{"compound": "monoclinic monocalcium aluminate", "space_group": "No. 11", "method": "rigid-ion Morse (force field)", "mean atomic volume [Å³ per atom]": 10.2, "observed": "CaAl2O4 (P21/c): volume = 12.73 Å³/atom (diffraction)"}
{"compound": "cubic MnRhCoGa", "space_group": "No. 216", "method": "DFT-PBEsol", "mean atomic volume [Å³ per atom]": 12.3}
{"compound": "hexagonal lanthanum yttrium oxide", "space_group": "No. 187", "method": "MACE-MPA-0 (machine-learned potential)", "mean atomic volume [Å³ per atom]": 21.0}
{"compound": "trigonal Nb3TeI7", "space_group": "No. 156", "method": "r²SCAN+D3(BJ)", "mean atomic volume [Å³ per atom]": 32.2}
{"compound": "KLa2MnO5", "space_group": "Immm", "method": "DFT-PBEsol", "mean atomic volume [Å³ per atom]": 15.0}
{"compound": "orthorhombic LiSc2NbN4", "space_group": "No. 42", "method": "DFT-PBEsol", "mean atomic volume [Å³ per atom]": 10.7}
{"compound": "tetragonal Ti2Co2Cu", "space_group": "No. 127", "method": "PET-OMat-S (machine-learned potential)", "mean atomic volume [Å³ per atom]": 13.3}
{"compound": "rhombohedral ScAl2GaO6", "space_group": "No. 146", "method": "DFT-PBEsol", "mean atomic volume [Å³ per atom]": 9.6}
{"compound": "hexagonal HfCoAl", "space_group": "No. 189", "method": "DFT-PBEsol", "mean atomic volume [Å³ per atom]": 15.0}
{"compound": "Y5Sc3C2N2S4", "space_group": "Cm", "method": "DFT-PBEsol", "mean atomic volume [Å³ per atom]": 16.5}
{"compound": "monoclinic Mg2ZnCd2HgTe6", "space_group": "No. 8", "method": "DFT-r2SCAN", "mean atomic volume [Å³ per atom]": 33.7}
{"compound": "rhombohedral strontium dithionate", "space_group": "No. 146", "method": "r²SCAN+D3(BJ)", "mean atomic volume [Å³ per atom]": 18.6}
{"compound": "tetragonal Ti2PdGe2", "space_group": "No. 127", "method": "PET-OMAD-S (machine-learned potential)", "mean atomic volume [Å³ per atom]": 15.4}
{"compound": "tetragonal AcZn2VN4", "space_group": "No. 121", "method": "SevenNet-0 (machine-learned potential)", "mean atomic volume [Å³ per atom]": 13.3}
{"compound": "monoclinic La2AgZn", "space_group": "No. 6", "method": "DFT-PBEsol", "mean atomic volume [Å³ per atom]": 26.0}
{"compound": "orthorhombic ordered ZrFe4Si1.5Ge0.5", "space_group": "No. 38", "method": "MACE-MPA-0 (machine-learned potential)", "mean atomic volume [Å³ per atom]": 13.0}
{"compound": "orthorhombic TiAl5", "space_group": "No. 65", "method": "EAM (force field)", "remark": "doubtful: it relaxed to a cell whose proportions differ from the given one's by over 8%", "mean atomic volume [Å³ per atom]": 16.5}
{"compound": "cubic BAs", "space_group": "F-43m", "method": "MACE-MPA-0+D3(BJ) (machine-learned potential)", "mean atomic volume [Å³ per atom]": 13.6, "observed": "volume = 13.63 Å³/atom (diffraction)"}
{"compound": "orthorhombic vanadium monoboride", "space_group": "No. 62", "method": "PET-OMat-S (machine-learned potential)", "mean atomic volume [Å³ per atom]": 9.1, "observed": "VB (Cmcm): volume = 9.16 Å³/atom (295 K, diffraction)"}
{"compound": "orthorhombic ordered V2Al0.75Ga0.25", "space_group": "No. 71", "method": "PET-MAD-S 1.6 (machine-learned potential)", "mean atomic volume [Å³ per atom]": 14.0}
{"compound": "orthorhombic HfW2RuO8", "space_group": "No. 35", "method": "r²SCAN+rVV10", "mean atomic volume [Å³ per atom]": 11.3}
{"compound": "monoclinic Fe4Pt3Pd2", "space_group": "No. 12", "method": "r²SCAN+rVV10", "mean atomic volume [Å³ per atom]": 13.9}
{"compound": "tetragonal Hf4RuZn3", "space_group": "No. 123", "method": "PET-OMAD-S (machine-learned potential)", "mean atomic volume [Å³ per atom]": 17.2}
{"compound": "tetragonal PtPd3Ni4", "space_group": "No. 139", "method": "EAM (force field)", "mean atomic volume [Å³ per atom]": 12.9}
{"compound": "hexagonal ordered Nb2BSn0.5Ge0.5", "space_group": "No. 187", "method": "DFT-PBEsol", "mean atomic volume [Å³ per atom]": 15.3}
{"compound": "orthorhombic V3Cu", "space_group": "No. 65", "method": "PET-MAD-S 1.6 (machine-learned potential)", "mean atomic volume [Å³ per atom]": 12.8}
{"compound": "FeCo2Se4", "space_group": "C2/m", "method": "DFT-PBEsol", "mean atomic volume [Å³ per atom]": 15.4}
{"compound": "orthorhombic Ti6WCo5", "space_group": "No. 71", "method": "MACE-MPA-0 (machine-learned potential)", "mean atomic volume [Å³ per atom]": 13.7}
{"compound": "CdI2-type silicon disulfide", "method": "HSE06+D3", "mean atomic volume [Å³ per atom]": 18.3, "observed": "SiS2 (I-42d): volume = 21.34 Å³/atom (diffraction)"}
{"compound": "B20 NiSi", "space_group": "P213", "method": "optPBE-vdW", "mean atomic volume [Å³ per atom]": 11.7, "observed": "NiSi (Pnma): volume = 12.15 Å³/atom (diffraction)"}
{"compound": "Ca2Y4Au4ZnAgIn6", "space_group": "Imm2", "method": "N12", "mean atomic volume [Å³ per atom]": 22.4}
{"compound": "rhombohedral AuSn2Sb", "space_group": "No. 166", "method": "PET-OMat-S (machine-learned potential)", "mean atomic volume [Å³ per atom]": 26.5}